First-principles data

orthorhombic GeSi (#51), shear strain of +5.4% between the [010] and [100] directions by MACE-MPA-0 (machine-learned potential) (remark: without LO-TO splitting) => ω$_{max}$(Γ) 413 1/cm [measured: Si0.5Ge0.5 (diamond-type random alloy, Fd-3m): highest zone-centre phonon = 490 cm⁻¹ (film, 300 K, Raman scattering)]
trigonal As$_{3}$B$_{6}$NP$_{2}$ (#156) by MACE-MPA-0 (machine-learned potential) (remark: without LO-TO splitting) => ω$_{max}$(Γ) 832 1/cm